DFT results

When tetragonal PbTiO3 in P4mm is calculated with HSE06, the calculated width of the largest electronic gap close to EF is 2.982 eV and the calculated highest occupied to lowest unoccupied eigenvalue gap is 2.982 eV.
When In4Ga3Sb7 in R3 is calculated with HSE06, the calculated width of the largest electronic gap close to EF is 0.426 eV and the calculated highest occupied to lowest unoccupied eigenvalue gap is 0.426 eV.
When LaY2In3Te6 in C2/m is calculated with r2SCAN+SOC, the calculated width of the largest electronic gap close to EF is 0.344 eV and the calculated highest occupied to lowest unoccupied eigenvalue gap is 0.344 eV.
We ran DD-RSH-CAM on the point defect S(Se)^0 in Pb4S2SeTe in C2 (32-site supercell) and found that its calculated width of the largest electronic gap close to EF is 0.776 eV and its calculated highest occupied to lowest unoccupied eigenvalue gap is 0.776 eV.
When the point defect V(Li)^0 in LiFeO3 in R-3 (40-site supercell) is calculated with r²SCAN, the calculated width of the largest electronic gap close to EF is 1.333 eV and the calculated highest occupied to lowest unoccupied eigenvalue gap is 0.000 eV.
We ran HSE06 on the point defect Tl(Si) (site 3 of 3) in orthorhombic barium disilicide (1-in-16 replacement) and found that its calculated width of the largest electronic gap close to EF is 0.345 eV, its calculated highest occupied to lowest unoccupied eigenvalue gap is 0.345 eV, its total spin moment per cell is 1 Bohr magnetons and its maximum local spin moment is 0.118 Bohr magnetons. Experiment gives undoped BaSi2 (Pnma) a band gap of 1.24 eV (diffuse reflectance).
We ran HSE06 on the point defect Se(Te)^0 (site 2 of 3) in HgZn5Se3Te3 in Cm (36-site supercell) and found that its calculated width of the largest electronic gap close to EF is 1.379 eV and its calculated highest occupied to lowest unoccupied eigenvalue gap is 1.379 eV.
When BeZnS2 in Pna21 is calculated with HSE06, the calculated width of the largest electronic gap close to EF is 4.662 eV and the calculated highest occupied to lowest unoccupied eigenvalue gap is 4.662 eV.